Ga2ZnSiAs4 in I-42m, tetragonal
functional: HSE06
elastic constant C33: 116.5 GPa
elastic constant C44: 60.77 GPa
Poisson's ratio (Hill average): 0.235
longitudinal speed of sound in a polycrystal: 5.255 km/s
transverse speed of sound in a polycrystal: 3.093 km/s
elastic Debye temperature: 362.6 K

(110) AgP3O8 surface in C2/m, monoclinic, film thickness 4.1 Å
functional: mBEEF
electron affinity: 3.72 eV

AgPdZr4 in P4/mmm, tetragonal
functional: EAM (force field)
volume: 21.2 Å³/atom

Ag3PdLa4 in P4/mmm, tetragonal
functional: PET-OMat-S (machine-learned potential)
bulk modulus: 52 GPa

Ti3VGe4Si4 in C2, neutral Si-on-Ge antisite (next to 3 Ge, 2 Si, 2 Ti and 3 V), 36-atom cell
functional: r2SCAN+SOC
density of states within about 0.4 eV of the Fermi level: 0.325 states/eV per atom

TaZr3Si2 in Fmm2, orthorhombic
functional: HSE06
remark: doubtful: it includes the strain energy of another functional's geometry
formation energy: -0.82 eV/atom

(001) Ni2Pt2CoMn surface in P2/m, monoclinic, film thickness 19.0 Å
functional: r²SCAN
work function: 4.86 eV

Ga2Ti2O7 in P21/c, (010) surface, 14.7 Å film
functional: PBEsol
surface energy: 1.02 J/m2

Pt2ZnSi2 in C2/m, (110) surface, 4.1 Å film
functional: r²SCAN
calculated band gap: 0.00 eV

Ni4PdTi in F-43m, cubic, neutral palladium-on-titanium antisite, relative to the pure elements, supercell of 24 atoms
functional: r²SCAN
formation energy: 2.49 eV

(11-20) Zn4BeS5 surface in R3m, rhombohedral, film thickness 7.4 Å
functional: r2SCAN+D3(BJ)-ATM
electron affinity: 3.20 eV

(110) RuTi3 surface in Fm-3m, cubic, film thickness 11.0 Å
functional: r²SCAN
surface energy: 2.09 J/m2

GeP, As substituting for P in a sheet, 1 in 18
functional: r²SCAN
lattice constant a: 3.640 Å
height between the outermost atoms: 4.674 Å
mean distance from the doped site to its 3 nearest neighbours: 2.435 Å
change in area per atom: 0.448 %

Ir2Pt, (010) film, about 12 Å thick, with Rh for the outermost Ir
functional: PBEsol
calculated band gap: 0.00 eV

Sc4RhPd2Ga in R-3m, In substituting for Ga, 1 in 4
functional: SevenNet-l3i5 (machine-learned potential)
substitution energy: 0.60 eV

MgMnTe2 in P-4m2
functional: r²SCAN
remark: not the ground state
largest spin moment on one atom: 4.334 μB

ZrMgLi2Se4 in P2/m, monoclinic
functional: LDA
hole mass (harmonic mean over directions): 0.382 m_e

RuLaAsO in P4/nmm, tetragonal
functional: HSE06
density of states within about 0.4 eV of the Fermi level: 0.208 states/eV per atom

RbH in Pm-3m
functional: rSCAN
calculated widest gap near the Fermi level: 2.847 eV
calculated gap between filled and empty levels: 2.847 eV
experiment: RbH (Fm-3m): optical gap = 4.91 eV (at an unstated temperature, by optical transmission)

InAuPd5Sb in Amm2, orthorhombic
functional: MACE-MPA-0 (machine-learned potential)
volume: 17.0 Å³/atom

(110) CuPt2Ti surface in P4/mmm, tetragonal, film thickness 6.8 Å
functional: optB88-vdW
remark: doubtful: it includes the strain energy of another functional's geometry
surface energy: 1.61 J/m2

Ga2MgCa5 in Fmmm, orthorhombic, neutral missing gallium atom, periodic cell with 32 atoms
functional: MS-B86bl
density of states within about 0.4 eV of the Fermi level: 0.847 states/eV per atom

TiW3Ta2C6 in P4mm, tetragonal, tin at the tantalum position (site 2 of 2), 1 of 8 replaced
functional: PBEsol
density of states within about 0.4 eV of the Fermi level: 0.386 states/eV per atom

(110) Ga3Co4Ge surface in P4/mmm, tetragonal, film thickness 8.0 Å
functional: HSE12
remark: doubtful
work function: 4.17 eV

NbNi2 in I4/mmm, (001) surface, 3.9 Å film
functional: PBEsol
surface energy: 2.74 J/m2

GaAl5PAs5 in Pmm2, neutral As vacancy (site 4 of 5), 24-atom cell, from the pure elements
functional: vdW-DF3-opt2
remark: doubtful: it includes the strain energy of another functional's geometry
formation energy: 3.55 eV

ordered Sc0.5In0.5N in P-4m2, tetragonal, carbon at the nitrogen position, 1 of 16 replaced
functional: HSE06
calculated widest gap near the Fermi level: 1.597 eV
calculated gap between filled and empty levels: 1.597 eV
net spin moment of the cell: 1 μB
largest spin moment on one atom: 0.601 μB

IrFe4Cr in F-43m, cubic, rhodium at the iridium position, 1 of 4 replaced
functional: HSE06
density of states within about 0.4 eV of the Fermi level: 0.581 states/eV per atom
spin polarisation near the Fermi level: -18.31 %
net spin moment of the cell: 65.29 μB
largest spin moment on one atom: 3.617 μB

Zn5Mg3S3O2SeTe2 in Pmm2, orthorhombic
functional: MACE-MPA-0 (machine-learned potential)
volume: 21.0 Å³/atom

La2BiO2 in Fmmm
functional: TM
density of states within about 0.4 eV of the Fermi level: 0.158 states/eV per atom

Mo3W4 in C2/m, monoclinic
functional: MACE-MPA-0 (machine-learned potential)
lowest optical phonon at the zone centre (negative if imaginary): 143.8 cm⁻¹

(110) CoPd2K2S4 surface in Fmmm, orthorhombic, film thickness 10.5 Å
functional: LDA
magnetic moment: 0.22 μB/atom